Simulation summary

Formula, Space group, Case, Theory, Volume [Å³/atom], experimental value
Pd6GeSi5, "P4mm, #99", -, SevenNet-l3i5 (machine-learned potential), 15.0, -
SbGaSe2Te, Cm, +1% biaxial strain in the (100) plane, PBE+D3(BJ), 25.5, -
Cu, -, -, GFN1-xTB (tight binding), 14.0, volume 11.83 Å³/atom (diffraction)
In4AlBN6, "P3m1, #156", -, PET-OMat-S (machine-learned potential), 13.6, -
MgGeN2, "R3m, #160", -, BLYP, 13.0, -
NbMoCu3Al3, "Pm, #6", -, PET-MAD-S 1.6 (machine-learned potential), 14.2, -
GaAlNP, "P3m1, #156", -, MACE-MPA-0+D3(BJ) (machine-learned potential), 15.3, -
Y2InGaO6, "P-6m2, #187", -1% biaxial strain in the (0001) plane, DFT (PBEsol), 13.1, -
Mg2Pb2TeSe3, "R3m, #160", -, PET-OMat-S (machine-learned potential), 35.3, -
SrZn2Ge2, I4/mmm, at 1 GPa, DFT (PBEsol), 19.6, -
TaW2, Fmmm, -, DFT (PBEsol), 16.2, -
CoNiAl2, P4/mmm, +2.4% biaxial strain in the (100) plane, DFT-LDA, 11.3, -